How well do first-principles methods describe Rb3SiF7 (P4/mbm)?

Volume. Calculations give 16.44 Å³/atom with r²SCAN and 17.12 Å³/atom with PBE0. Measurements give 16.77 Å³/atom (diffraction).